Calculated properties

Q: What does r²SCAN give for Zn2Ag2Y in C2/m?
A: The volume is 19 Å³ per atom.

Q: What does r²SCAN give for CrZr2Si2 in P4/mbm?
A: The volume is 17 Å³ per atom.

Task: estimate the r²SCAN result for cubic Laves phase Ru2Sm.
Answer: volume 18 Å³ per atom
When it is measured, the volume is 18.15 Å³/atom (diffraction).

Q: What does r2SCAN+rVV10 give for PbS (lead sulfide) in Cmcm?
A: The volume is 26 Å³ per atom.
When PbS (Fm-3m) is measured, the volume is 25.86 Å³/atom (120 K, diffraction).

Task: estimate the r²SCAN result for RhRuNbSc in F-43m.
Answer: volume 16 Å³ per atom

Q: What does r2SCAN+rVV10 give for MnZnCu2Te4 in I-42m?
A: The volume is 27 Å³ per atom.

Q: What does r2SCAN+rVV10 give for Cm2AsSe in R-3m?
A: The volume is 25 Å³ per atom.

Task: estimate the r2SCAN+rVV10 result for MoNb4Se10 in R3m.
Answer: volume 22 Å³ per atom

Task: estimate the r²SCAN result for PaAlBa2O6 in Fm-3m.
Answer: volume 14 Å³ per atom

Q: What does r2SCAN+rVV10 give for InAlSb2 in P-4m2?
A: The volume is 32 Å³ per atom.

Task: estimate the r²SCAN result for Sr2Pt3AlSi4 in P-4m2.
Answer: volume 18 Å³ per atom

Task: estimate the r2SCAN+U result for Ba2Mn2TiSi2O13P in P-1.
Answer: volume 13 Å³ per atom

Q: What does r²SCAN give for MnTi6P2 in P-62m?
A: The volume is 15 Å³ per atom.

Q: What does r²SCAN give for Ga5PtBa2 in Cmcm?
A: The volume is 24 Å³ per atom.

Task: estimate the r²SCAN result for Au2NiBa6 in Pnnm.
Answer: volume 47 Å³ per atom

Q: What does r²SCAN give for ordered RhSn0.25Si0.75 in Pm?
A: The volume is 15 Å³ per atom.